DFT results

LaIn₃ (space group Pm-3m, no. 221), (111) facet, 5.4 Å film | PBEsol | mean distance to the nearest neighbour: 3.038 Å | distance between the film's outermost nuclei: 2.750 Å | shortest distance between two atoms: 2.991 Å
TiPtSe₂Te₂ (space group P3m1, no. 156), sheet, 1 layer | PBE (remark: doubtful: it includes the strain energy of another functional's geometry) | formation energy: -0.58 eV/atom
WSTe (space group R3m, no. 160) | PBE+D3(BJ) | volume: 20.6 Å³/atom
PtGe, (010) film, about 7 Å thick, with Pd for the outermost Pt | WC | work function: 4.63 eV
Al₃As₃N₈ (space group Pm, no. 6), neutral nitrogen vacancy (site 4 of 8), 28-atom cell, from the pure elements | PBE | formation energy: -0.15 eV
β-Si₃N₄ | r2SCAN (remark: doubtful: it includes the strain energy of another functional's geometry) | formation energy: -1.33 eV/atom [experiment: formation enthalpy -828 kJ/mol (powder, 298.15 K, fluorine combustion calorimetry)]
ScInGaAlSe6 (space group R3) | MS2 | calculated band gap: 1.24 eV
cubic ZnTe, (110) facet, 19.3 Å film | PBE+D3(BJ) (remark: doubtful: it includes the strain energy of another functional's geometry) | surface energy: 0.47 J/m2 [experiment: surface energy 0.56 J/m² ((110) face, fracture energy, fracture experiments)]